We ran TASK on Fe₂AlB₂ MAB phase and found that its density of states within about 0.2 eV of the Fermi level is 0.223 states/eV per atom, its spin polarisation near the Fermi level is -11.18 % and its largest spin moment on one atom is 1.747 μB. In the lab, it shows an ordered moment of 1.4 μB (orthorhombic AlFe2B2 type, for Fe, neutron powder diffraction). When Fe1 Ni4 Ru1 (space group Pmmm, orthorhombic) is calculated with DFT (r2SCAN) (remark: doubtful: it includes the strain energy of another functional's geometry), the formation energy is 0.03 eV per atom. We ran WC on β-MoGe₂ ((100) biaxial strain, ε = -1.2%) and found that its volume is 14.7 Å³ per atom. Experimentally, unstrained MoGe2 (Pnma) has a volume of 15.65 Å³/atom (diffraction). When Co2 Fe1 Pd1 (space group P3m1, trigonal) is calculated with EAM (force field), the volume is 12.3 Å³ per atom. When VSnO4 (space group I41md) (spins parallel) is calculated with DFT (PBEsol), the density of states within about 0.4 eV of the Fermi level is 0.346 states/eV per atom, the spin polarisation near the Fermi level is 96.54 % and the largest spin moment on one atom is 1.001 μB. We ran PET-MAD-S 1.6 (machine-learned potential) on F3 Na1 Zn1 (space group R3c, rhombohedral) (remark: without LO-TO splitting) and found that its highest zone-center phonon is 512 cm⁻¹. When Bi1 Ca1 O3 (space group R-3, rhombohedral) is calculated with DFT (PBEsol), the onset of strong absorption (10 per μm) is 1.216 eV, the reflectance at 589 nm is 12.08 %, the refractive index at 589 nm is 1.979, the extinction coefficient at 589 nm is 0.359, the refractive index at 193 nm is 1.738 and the extinction coefficient at 193 nm is 1.503. We ran PET-OMAD-S (machine-learned potential) on Sr4CaCu (space group P4/mmm) and found that its bulk modulus is 16 GPa. When Ge1 Hf3 O1 (space group Cmcm, orthorhombic) (-1.2% uniaxial strain parallel to [100]) is calculated with DFT (r2SCAN), the lattice constant a is 3.425 Å, the lattice constant b is 11.04 Å, the lattice constant c is 8.432 Å, the density is 13.01 g/cm³, the mean distance to the nearest neighbour is 2.354 Å and the shortest distance from Ge to its first shell of neighbours is 2.687 Å. We ran hybrid DFT (HSE06) on Mo13 Ta1 Ti2 (space group P4/mmm, tetragonal) and found that its formation energy is -0.10 eV per atom. We ran MACE-MPA-0 (machine-learned potential) on Bi1 Ti1 (space group Pm-3m, cubic) and found that its volume is 22.2 Å³ per atom. When Fe1 Lu1 N1 O1 (space group P4/mmm, tetragonal) (udud magnetic order) is calculated with DFT (PBEsol), the calculated band gap is 0.00 eV. When Zr4TiIn5 (space group P4/mmm) is calculated with DFT (LDA), the density of states within about 0.2 eV of the Fermi level is 0.735 states/eV per atom. When Al1 Sb1 Se1 (space group Cm, monoclinic) is calculated with r2SCAN+rVV10, the formation energy is -0.55 eV per atom. When S1 Se1 Te4 Zn6 (space group Cm, monoclinic) is calculated with DFT (r2SCAN), the bulk modulus is 32 GPa. When Al1 B2 Lu1 O6 (space group R-3, rhombohedral) is calculated with DFT (r2SCAN), the formation energy is -3.19 eV per atom. We ran hybrid DFT (HSE06) on O4 Sn3 (space group Pbam, orthorhombic) (remark: doubtful: it includes the strain energy of another functional's geometry) and found that its formation energy is -1.36 eV per atom. When MnGeO4 (space group C2/m) is calculated with rVV10, the volume is 11.0 Å³ per atom. We ran DFT (PBEsol) on CaZrSeO6 (space group P312) and found that its volume is 12.8 Å³ per atom. When chalcopyrite ZnGeP₂ (space group I-42d, tetragonal) (+3% uniaxial strain parallel to [110]) is calculated with r2SCAN0, the calculated smallest direct gap is 2.567 eV. In the lab, unstrained ZnGeP2 (chalcopyrite, I-42d) shows a smallest direct gap of 2.37 eV (300 K, A transition, pseudodirect material). When S2 Ta1 (space group P4₂/mnm, tetragonal) is calculated with MS-PBEl (remark: doubtful: it includes the strain energy of another functional's geometry), the formation energy is -0.76 eV per atom. As measured, S2 Ta1 (phase not stated) has a formation enthalpy of -354 kJ/mol (298.15 K). When Pd1 Se1 (space group P6₃mc, hexagonal) is calculated with vdW-DF2, the density of states within about 0.2 eV of the Fermi level is 1.147 states/eV per atom, the mean Fermi velocity is 3.727 10⁵ m/s and the energy relative to the R-3m structure is 99.65 meV/atom. When Ag1 F6 Pt1 (space group R-3, rhombohedral) (R-3 starting geometry) is calculated with DFT (PBEsol), the formation energy is -1.27 eV per atom. When Ge2 Pt2 Ru5 Si2 (space group P3m1, trigonal) is calculated with SCAN, the calculated band gap is 0.00 eV.